AuBe5-type ZrNi5: theory against experiment

Band gap. Calculations give 0.00 eV with hybrid DFT (HSE06), 0.00 eV with PBEsol+DMFT, 0.00 eV with PW91, 0.00 eV with rMS-RPBEl, 0.00 eV with r2SCAN+rVV10, 0.00 eV with DFT-PBEsol, 0.00 eV with DFT (r2SCAN), 0.00 eV with DFT-PBE, 0.00 eV with WC, 0.00 eV with DFT (LDA) and 0.00 eV with PBEsol+SOC. Experiment gives 0 eV (AuBe5 type, a metal, no gap).

Debye temperature. Calculations give 491 K with r2SCAN+D3, 477 K with vdW-DF-cx, 468 K with optB86b-vdW, 445 K with RPBE, 494 K with r2SCANh, 483 K with DFT (r2SCAN), 449 K with revPBE, 489 K with DFT (LDA), 454 K with rVV10, 480 K with PBE+D3, 499 K with MS2, 481 K with DFT-PBEsol, 464 K with rev-vdW-DF2 and 457 K with DFT-PBE. Measurements give 485 K (AuBe5 type).

Lattice constant a. Calculations give 6.803 Å with BLYP, 6.603 Å with revPBE+D3, 6.634 Å with MS2, 6.607 Å with DFT-PBEsol, 6.704 Å with DFT-PBE, 6.686 Å with PBE0, 6.661 Å with rev-vdW-DF2, 6.61 Å with HSEsol, 6.631 Å with r2SCAN+D4, 6.647 Å with DFT (r2SCAN), 6.539 Å with DFT (LDA), 6.653 Å with vdW-DF3-opt2, 6.631 Å with PBE+D3 and 6.686 Å with hybrid DFT (HSE06). In the lab it is 6.707 Å (AuBe5 type, powder), 6.71 Å (powder X-ray diffraction), 6.702 Å (C15b) and 6.72 Å.

Formation energy. Calculations give -0.323 eV/atom with BEEF-vdW, -0.345 eV/atom with optB86b-vdW, -0.304 eV/atom with r2SCAN+rVV10, -0.347 eV/atom with BLYP, -0.227 eV/atom with LAK, -0.339 eV/atom with DFT-PBEsol, -0.326 eV/atom with hybrid DFT (HSE06), -0.302 eV/atom with DFT (r2SCAN), -0.324 eV/atom with PBE0, -0.33 eV/atom with SevenNet-0 (machine-learned potential), -0.359 eV/atom with DFT (LDA), -0.33 eV/atom with OFR2, -0.292 eV/atom with r2SCAN0 and -0.331 eV/atom with DFT-PBE. Measurements give -209.9 kJ/mol, or -0.3625 eV/atom (formation enthalpy, powder, calorimetry).